optB88-vdW predicts that RbNaZn2P2 (P4mm) has a theoretical band-gap energy of 0.54 eV. optB88-vdW gives AuCoS2 (R-3m) a theoretical band-gap energy of 0.18 eV. HISS+SOC predicts that Ru5Al (P-6m2) has a theoretical band-gap energy of 0.00 eV. DFT-r2SCAN gives MoAg (P2_1/m) a theoretical band-gap energy of 0.00 eV. DFT-HSE06 predicts that Sn5Ge3 (P1) has a theoretical band-gap energy of 0.00 eV. v2-sregTM gives MnNi3S4 (P-43m) ((110) in-plane biaxial strain of -2.25%, no out-of-plane cell relaxation) a theoretical band-gap energy of 0.00 eV. DFT-HSE06 predicts that PbSiGe2 (Pmm2) has a theoretical band-gap energy of 0.00 eV. ωB97X gives NaLiMgSe2 (P3m1) a theoretical band-gap energy of 7.70 eV. DD-PBE0 predicts that Be2Hg2ZnS5 (I-4m2) (-2.4% axial strain in the [110] direction) has a theoretical band-gap energy of 1.99 eV. DFT-PBEsol predicts that Pb2HgZn3Te6 (P3m1) has a theoretical band-gap energy of 0.31 eV. HSE06+D3(BJ) predicts that CCl2F2 (Fdd2) (at 1.5 GPa) has a theoretical band-gap energy of 7.36 eV. Experiment gives Mg0.2Zn0.8O (wurtzite, P63mc) a band gap of 3.58 eV (film, 300 K, UV-Vis transmittance and reflectance). r2SCANh gives MgZn4O5 (R3m) a theoretical band-gap energy of 2.35 eV. In experiments on Sr4Ti3O10 (I4/mmm), the band gap is 3.39 eV (film, 49.3 nm, in the basal plane, ellipsometry and reflectivity). DFT-r2SCAN gives Sr4Ti3O10 (I4/mmm) ((110) plane strained biaxially by -1.6%) a theoretical band-gap energy of 2.28 eV. In experiments on unstrained VB2 (P6/mmm), the band gap is 0 eV (a metal, no gap). DFT-PBEsol gives VB2 (R-3m) (-0.8% axial strain in the [0001] direction) a theoretical band-gap energy of 0.00 eV. HSE12+SOC predicts that PdSi2 (Fm-3m) (in the NiSi2 lattice) has a theoretical band-gap energy of 0.00 eV. DFT-HSE06 predicts that Ba3Sr3As2PBr3 (Cm) ((010) plane strained biaxially by +2.4%) has a theoretical band-gap energy of 2.03 eV. In the lab, ZrSe2 (P-3m1) at ambient pressure shows a band gap of 1.18 eV. GFN1-xTB (tight binding) gives ZrSe2 (R-3m) (under 4 GPa pressure) (remark: doubtful: it relaxed to a cell whose proportions differ from the given one's by over 8%) a theoretical band-gap energy of 0.00 eV. DFT-HSE06 gives Ta4C (I4_1/amd) a theoretical band-gap energy of 0.00 eV. DFT-PBEsol predicts that CuGe2Te3 (Imm2) has a theoretical band-gap energy of 0.00 eV. DFT (LDA) gives AlBNP (P3m1) ((0001) plane strained biaxially by +1.5%) a theoretical band-gap energy of 1.31 eV. evGW0@r2SCAN gives NaMoIn2F6 (Fm-3m) a theoretical band-gap energy of 3.42 eV. rMS-RPBEl gives FrRb2Ag3As2 (R-3m) (in the FrRb2Ag3P2 lattice) a theoretical band-gap energy of 1.47 eV. DFT-PBEsol predicts that BaSr2Ga4O9 (R32) (in the BaSr2In4O9 lattice) has a theoretical band-gap energy of 0.75 eV. evGW0@r2SCAN gives Ga2AlPAs2 (P3m1) ((0001) plane strained biaxially by +1.5%) a theoretical band-gap energy of 1.84 eV. DFT-HSE06 gives SnGe12Si3 (P3m1) a theoretical band-gap energy of 0.15 eV. evGW0@r2SCAN predicts that rhombohedral MoS2 has a theoretical band-gap energy of 1.42 eV. rev-vdW-DF2 gives FeNiP (P4/nmm) a theoretical band-gap energy of 0.00 eV. DFT-r2SCAN gives Rb2FeBr4 (I4/mmm) (remark: not the ground state) a theoretical band-gap energy of 0.76 eV. evGW0@r2SCAN predicts that MgYGaO4 (Imma) (in the MgScGaO4 lattice) has a theoretical band-gap energy of 5.60 eV. SCAN predicts that CuF3 (R-3c) has a theoretical band-gap energy of 0.00 eV. DFT-HSE06 predicts that AuAlF6 (R-3) (in the CuAlF6 lattice) (remark: doubtful: a missing or small moment may come from starting with too little spin, or none) has a theoretical band-gap energy of 0.00 eV. optB88-vdW predicts that Cd4Hg3S6Se (R3m) (under 1 GPa pressure) has a theoretical band-gap energy of 0.00 eV.